First-principles data

| Crystal | Symmetry | Case | Functional | Average volume per atom [Å³ per atom] | experiment |
|---|---|---|---|---|---|
| hexagonal titanium phosphide | P63/mmc | - | MACE-MPA-0 (machine-learned potential) | 15.4 | - |
| cubic rubidium hexabromostannate | - | under 2 GPa pressure | LDA | 28.8 | - |
| tetragonal Hf2Ni2Sn | P4/mbm | -0.5% uniaxial deformation along [001] | SevenNet-0 (machine-learned potential) | 16.9 | - |
| Si2CGe | P3m1 | - | PET-OMat-S (machine-learned potential) | 15.4 | - |
| tetragonal VWO5 | I4mm | under 5 GPa pressure | PBEsol | 15.9 | - |
| monoclinic V3Hf2Ta3C8 | Pm | +2% (100) biaxial strain | PBEsol | 10.9 | - |
| ThCr2Si2-type KNi2Se2 | - | under 3 GPa pressure | r2SCAN | 18.8 | KNi2Se2 (I4/mmm) at ambient pressure: volume = 20.49 Å³/atom (300 K, diffraction) |
| tetragonal RuCoNi | I4mm | - | PBEsol | 11.4 | - |